Measurements on Mg2Ge (Fm-3m) find a band gap of 0.57 eV. With DD-RSH-CAM, we obtain for antifluorite Mg2Ge (Fm-3m, No. 225) a computed fundamental gap at the DD-RSH-CAM level of 0.49 eV.
Calculations on Zn2GaO2N (Cmc21) (against: GaN) with DD-RSH-CAM yield a computed fundamental gap at the DD-RSH-CAM level of 3.15 eV.
With DD-RSH-CAM, we obtain for Ag2CdSiSe3S (Cm, No. 8) a computed fundamental gap at the DD-RSH-CAM level of 2.00 eV.
With DD-RSH-CAM, we obtain for Cu2CdSiSe3S (Cm, No. 8) a computed fundamental gap at the DD-RSH-CAM level of 2.36 eV.
Measurements on GaAl2N3 (alloy, P63mc) find a band gap of 4.87 eV (film, optical transmittance and reflectance). With DD-RSH-CAM, we obtain for the gallium aluminum nitride GaAl2N3 (Cm, No. 8) a computed fundamental gap at the DD-RSH-CAM level of 5.44 eV.
Measurements on Al4C3 (R-3m) find a band gap of 3.0 eV (approximate value). With DD-RSH-CAM, we obtain for rhombohedral Al4C3 a computed fundamental gap at the DD-RSH-CAM level of 2.32 eV.
Calculations on ordered In0.125Ga0.875N (Cm, No. 8) with DD-RSH-CAM yield a computed fundamental gap at the DD-RSH-CAM level of 3.11 eV.
With DD-RSH-CAM, we obtain for GeSiSe3 (P2_1/c, No. 14) a computed fundamental gap at the DD-RSH-CAM level of 2.32 eV.
Calculations on SiTeS (P2_1/c, No. 14) with DD-RSH-CAM yield a computed fundamental gap at the DD-RSH-CAM level of 3.11 eV.
With DD-RSH-CAM, we obtain for Li4P2O7 (P-1, No. 2) a computed fundamental gap at the DD-RSH-CAM level of 10.81 eV.